Calculated properties

[SCAN] Nb2ZnZr2 (#139): density of states within about 0.2 eV of the Fermi level = 1.010 states/eV per atom
[r2SCAN meta-GGA] Al3GaGd (#42): calculated band gap = 0.0 eV
[DFT (PBEsol)] Cs4Na2Li2TeSe3 (Fmm2): mean electronic relative permittivity = 4.436, long-wavelength refractive index (mean over directions) = 2.106
[HSE06 hybrid DFT] Cu2Ni3W (#123): density of states within about 0.2 eV of the Fermi level = 0.458 states/eV per atom
[DD-RSH-CAM] rhombohedral Ca3O5Si, -2.4% isotropic strain within the (10-10) plane: calculated band gap = 6.7 eV
[PET-OMat-S (machine-learned potential)] GeLiNO (#160): shear modulus (Hill average) = 66.95 GPa, Young's modulus (Hill average) = 163.1 GPa, elastic constant C11 = 270.5 GPa, elastic constant C12 = 67.78 GPa, elastic constant C13 = 22.52 GPa, elastic constant C33 = 151.1 GPa
[HSE06+D3(BJ)] HfTi2S3Se2Te (Cm): calculated band gap = 0.0 eV
[HSE06 hybrid DFT] CdSc2Zr2 (#139) (remark: doubtful: it includes the strain energy of another functional's geometry): formation energy = -0.1 eV/atom
[AM05] AlLuO6W (#149): calculated smallest direct gap = 2.957 eV
[HSE06 hybrid DFT] In3Al5P6As2 (R3m): calculated smallest direct gap = 1.781 eV, hole mass (harmonic mean over directions) = 0.307 m_e
[SevenNet-0 (machine-learned potential)] CoNi2 (#139) (remark: without LO-TO splitting): highest zone-center phonon frequency = 272 cm-1
[r2SCAN+D3(BJ)-ATM] Al3GaIn2P6 (#1) (remark: doubtful: it includes the strain energy of another functional's geometry): energy of mixing from InAl2P3 and InGa2P3 in the Cc structure = 0.795 meV/atom
[HSE06 hybrid DFT] Be6CdS7 (#160): volume = 16 Å³/atom
[OFR2] Zr6PtBiSb (P-6): formation energy = -0.7 eV/atom
[DFT (PBEsol)] GeO4Si (#65), shear strain of +4.5% between the [001] and [100] directions: lowest optical phonon at the zone centre (negative if imaginary) = 178.8 cm⁻¹, mean lattice thermal conductivity at 300 K = 46.91 W/(m K), mean lattice thermal conductivity at 300 K with a single isotope of each element = 49.11 W/(m K)
[DFT-LDA] Ba3Sr (Pmm2): volume = 53 Å³/atom
[evGW@r2SCAN] Al2AsGaP2 (#156), pressure: 2 GPa: calculated smallest direct gap = 3.037 eV
[r2SCAN meta-GGA] Al2BLaOs2 (#123): lowest optical phonon at the zone centre (negative if imaginary) = 84.15 cm⁻¹
[DFT (PBEsol)] FO3SeY (#11), uniaxial strain ∥ [100]: +1.5%, transverse dimensions constant: static dielectric constant = 8
[DFT-LDA] La3TaO7 (C2221) (remark: doubtful): volume = 15 Å³/atom
[DFT (PBEsol)] HfN3NbZr (#186): formation energy = -1.7 eV/atom
[r2SCAN+SOC] orthorhombic Ag3Sn, [010] axis strained uniaxially by -1.5%: volume = 19 Å³/atom; vs measured: unstrained Ag3Sn (Pmmn): volume = 18.49 Å³/atom (diffraction)
[PET-OMAD-S (machine-learned potential)] GaIn3P3Sb (#25) (remark: without LO-TO splitting): highest zone-center phonon frequency = 330 cm-1
[r2SCAN meta-GGA] CN3Ta2V2 (#156): phonon-limited resistivity at 300 K = 33 μΩ cm